With PBEsol, we obtain for BCFeSc (space group P4mm, no. 99) a total magnetic moment per atom of 0.37 μB per atom.
With PBEsol, we obtain for Co8GeSi7 (space group Cm, no. 8) a total magnetic moment per atom of 0.07 μB per atom.
Calculations on Heusler FeCo2Ge (space group Fm-3m) (at 10 GPa) with LDA yield a total magnetic moment per atom of 1.28 μB per atom. In experiments on FeCo2Ge (Fm-3m) at ambient pressure, the saturation moment per atom is 1.525 μB (polycrystal, magnetometry).
Calculations on rubidium manganese fluoride (Rb2MnF6) (space group Fm-3m, no. 225) with AM05 yield a total magnetic moment per atom of 0.33 μB per atom.
Calculations on europium gallium silicide (Eu3Ga4Si6) (space group P-3m1, no. 164) with PBE+U yield a total magnetic moment per atom of 1.62 μB per atom.
Calculations on molybdenum iron germanide (Mo3Fe3Ge2) (space group Pmmm, no. 47) (-4.5% uniaxial strain along [100]) with rSCAN yield a total magnetic moment per atom of 0.91 μB per atom.
With PBEsol, we obtain for a sheet of BrINi (on the lattice of NiClI) a total magnetic moment per atom of 0.64 μB per atom.
Calculations on iron tin silicide (Fe2SnSi) (space group P-6m2, no. 187) with revTPSS yield a total magnetic moment per atom of 0.71 μB per atom.
Calculations on Fe2P-type Mn2P (on the lattice of Ru2P) with WC yield a total magnetic moment per atom of 1.60 μB per atom.
With LDA, we obtain for S3SeV2 (space group P-6m2, no. 187) (P-6m2 order with 20% unlike pairs) a total magnetic moment per atom of 0.16 μB per atom.
With PBEsol, we obtain for lead hafnium ruthenium oxide (Pb2HfRuO6) (space group Fm-3m, no. 225) (+0.75% uniaxial strain along [110]) a total magnetic moment per atom of 0.20 μB per atom.
With PBE+D3(BJ), we obtain for BrLiMnN (space group P-6m2, no. 187) (at 4 GPa) a total magnetic moment per atom of 0.63 μB per atom.